1. LuSi₃O (P3̄m1): r2SCAN+rVV10 atomic volume 17.6 A^3/atom
2. GaCrF₆ (R32): r2SCAN+U atomic volume 11.6 A^3/atom
3. zinc-blende ScP: HSE06+D3 atomic volume 24.9 A^3/atom; vs experiment: ScP (Fm-3m): volume 18.74 Å³/atom (diffraction)
4. In₂ClF₂ (I4/mmm): r2SCAN+rVV10 atomic volume 18.2 A^3/atom
5. YBeSi (P6̄m2): r²SCAN atomic volume 17.6 A^3/atom
6. BaN₂ (C2/c): r2SCAN+rVV10 atomic volume 18.2 A^3/atom; vs experiment: volume 18.39 Å³/atom (295 K, diffraction)
7. Be₃InPS₃ (R3m): r2SCAN+rVV10 atomic volume 17.1 A^3/atom
8. La2HPO2 (Cm): r2SCAN+D4 atomic volume 17.4 A^3/atom
9. LuBeF₅ (Pnma): PBE0 atomic volume 12.7 A^3/atom
10. Ca2AgAuO4 (Cmce): r²SCAN atomic volume 13.7 A^3/atom
11. Hg2ZnTe3 (Cmc21): r²SCAN atomic volume 32.9 A^3/atom
12. WMo₂Se₂S₄ (P3m1): HSE06+D3 atomic volume 17.9 A^3/atom